Simulation summary

With DFT-r2SCAN, we obtain for CoO(OH) in P21/c (no spin) a density of 5.60 g/cm³ and a cohesive energy of 4.42 eV/atom. In experiments on CoO(OH) (heterogenite, R-3m), the density is 4.931 g/cm³ (calculated from X-ray cell).
With DFT-PBE, we obtain for wurtzite cadmium telluride a volume of 36.3 Å³/atom. Measurements on CdTe (F-43m) find a volume of 34.01 Å³/atom (diffraction).